Calculated properties

Formula	Space group	experiment	Functional	V/N [Å³/atom]
V	Im3̄m	volume 13.72 Å³/atom (diffraction)	PBEsol	13.1